{"compound": "Ca₂N₂S", "space_group": "C2/c, #15", "system": "at 8 GPa", "method": "DFT (LDA)", "volume [Å³ per atom]": 14.6}
{"compound": "C₄H₅NO₄S", "space_group": "P1̄, #2", "system": "(001) plane strained biaxially by +3%", "method": "r2SCAN+rVV10", "volume [Å³ per atom]": 10.0, "observed": "unstrained C4H5NO4S (P-1): volume = 10.29 Å³/atom (150 K, diffraction)"}
{"compound": "ordered Nb₂Al₀.₅Ga₀.₅", "space_group": "Cmmm, #65", "method": "DFT (LDA)", "volume [Å³ per atom]": 16.5}
{"compound": "MgTiS3", "space_group": "C2/c", "method": "DFT-r2SCAN", "volume [Å³ per atom]": 21.7}